First-principles data

## CsCl-type SrTe [Pm$\bar{3}$m]
r2SCAN+rVV10 results
K$_0$: 40 GPa
experimental value: SrTe (Fm-3m): bulk modulus = 40 GPa (powder, high-pressure X-ray diffraction)

## Ta$_2$Te$_3$ [P6$_3$/mmc], no spin
r2SCAN+rVV10 results
density ρ: 9.93 g/cc
cohesive energy per atom: 5.14 eV atom⁻¹
density of states at the Fermi energy: 0.385 per eV per atom

## Rb2Ca2Si3O9 [Pc]
r2SCAN+rVV10 results
average volume per atom: 16.0 Å³/atom

## Sc2ZrN2 [Immm], neutral N vacancy, N-rich
r²SCAN results
formation enthalpy: 4.70 eV